triclinic Pd3ZrTe2Se6 in P1
functional: PET-OMAD-S (machine-learned potential)
formation energy from the elements: -0.5 eV per atom

Cs2BaZn2Se4 in C2/m
functional: DD-RSH-CAM
theoretical lowest direct band-gap energy E_dir: 3.402 eV

trigonal PbGeSeO6 in P312
functional: HSE06
formation energy from the elements: -1.1 eV per atom

orthorhombic In2K2O2TeS in Pmm2
functional: PBEsol
N(E) within ~0.2 eV of EF: 0.192 states/eV per atom

orthorhombic SnAg5Ca5Li in Imm2
functional: r2SCAN
N(E) within ~0.4 eV of EF: 0.507 states/eV per atom

orthorhombic ordered Mg0.5Cd0.5S0.25Se0.5Te0.25 in Amm2
functional: r2SCAN
theoretical energy gap: 1.6 eV

monoclinic V2Nb2Ti3 in C2/m
functional: MACE-MPA-0 (machine-learned potential)
remark: without LO-TO splitting
ω_max(Γ): 222 cm⁻¹

orthorhombic manganese monoboride (MnB) in Cmcm, biaxial ε∥ = +1.6%, (010) plane
functional: optB88-vdW
N(E) within ~0.2 eV of EF: 0.598 states/eV per atom
mean Fermi velocity ⟨vF⟩: 2.611 10⁵ m/s
spin polarization around the Fermi energy: 12.31 %
highest spin moment of any atom: 1.743 Bohr magnetons

rhombohedral In4GaAs4Bi in R3m
functional: PET-OMAD-S (machine-learned potential)
volume per atom: 29 Å3/atom

orthorhombic Bi2TeO6 in Cmce, +2% strain applied along the [010] axis
functional: r2SCAN
maximum first-shell bond length around tellurium: 1.956 angstrom
mean lateral strain ε_lat: -0.404 %

monoclinic ordered CrAl0.5In0.5Se3 in Cm, ferromagnetic order
functional: r2SCAN
magnetic moment per atom: 0.6 μB/atom

rhombohedral ScY3O6 in R-3, biaxial ε∥ = +2.25%, (10-10) plane
functional: PBEsol
energy relative to the unstrained structure: 10.93 meV per atom
mean in-plane normal stress in the tension-positive convention: 5.667 GPa

GeTiSe3 in R-3
functional: sX-LDA
remark: doubtful: a missing or small moment may come from starting with too little spin, or none
highest spin moment of any atom: 0.016 Bohr magnetons

Ta2V2CrRh in Cm
functional: optB88-vdW
remark: doubtful: it includes the strain energy of another functional's geometry
formation energy from the elements: -0.2 eV per atom

orthorhombic H3GaNF3 in Aem2, biaxial ε∥ = +1.5%, (010) plane
functional: HSE06@PBE
theoretical lowest direct band-gap energy E_dir: 7.608 eV

Ga4Al2AsSb5 in C2
functional: HSE06
volume per atom: 28 Å3/atom

orthorhombic Al8Cu3PtRu4 in Amm2
functional: r2SCAN
volume per atom: 13 Å3/atom

tetragonal MnRbCsCl4Br2 in I-4m2
functional: r2SCAN
remark: doubtful
orientationally averaged effective hole mass (harmonic average): 1.453 m0

orthorhombic HfSn3O8 in C222, using the Sn3GeO8 cell parameters
functional: mBJ
orientationally averaged effective hole mass (harmonic average): 2.646 m0

TaPt2S3Se3 in Cm, +3.6% biaxial strain in the (100) plane, other dimensions held
functional: r2SCAN+D3(BJ)
mean distance to the closest neighbouring atom: 2.432 angstrom
shortest Ta nearest-neighbour distance: 2.327 angstrom
maximum first-shell bond length around tantalum: 3.173 angstrom

triclinic AuCdF5 in P-1, biaxial ε∥ = -0.75%, (001) plane
functional: HSE06
theoretical energy gap: 4.2 eV

hexagonal V2CSb in P63/mmc
functional: LDA
N(E) within ~0.2 eV of EF: 1.020 states/eV per atom

KLaSn2O6 in I-42m, -1% biaxial strain in the (001) plane
functional: PBEsol
energy relative to the unstrained structure: 2.525 meV per atom
mean in-plane normal stress in the tension-positive convention: -2.820 GPa

hexagonal IrYP in P-6m2
functional: vdW-DF3-opt1
remark: without LO-TO splitting
ω_max(Γ): 351 cm⁻¹

monoclinic C4H3Cl2NS in P21/c, at 6 gigapascals
functional: LDA
volume per atom: 11 Å3/atom
experiment: C4H3Cl2NS (P21/c) at ambient pressure: volume = 15.05 Å³/atom (293 K, diffraction)

cubic Cu3Fe4YO12 in Im-3, moments aligned ↑↑↓↓
functional: HSE03
highest spin moment of any atom: 1.031 Bohr magnetons

post-perovskite Fe2O3 in Cmcm, +1.2% biaxial strain in the (010) plane
functional: PBEsol
remark: doubtful
energy relative to the unstrained structure: 2.700 meV per atom
mean in-plane normal stress in the tension-positive convention: 4.197 GPa

trigonal NiIrPt in P3m1
functional: SevenNet-0 (machine-learned potential)
formation energy from the elements: 0.1 eV per atom

triclinic ordered CoAl0.5In0.5O4 in P-1, using the Ir2AlInO8 cell parameters
functional: r2SCAN
magnetic moment per atom: 0.3 μB/atom

cubic Sn4PtIr3Mn4 in P-43m, moments aligned ↑↑↓↓
functional: BLYP
magnetic moment per atom: 0.0 μB/atom

monoclinic ordered Ge0.875Si0.125 in Cm, +0.75% strain applied along the [100] axis
functional: r2SCAN
volume per atom: 23 Å3/atom

rhombohedral W2Nb5 in R-3m, using the V5W2 cell parameters
functional: r2SCAN
bulk elastic modulus: 443 GPa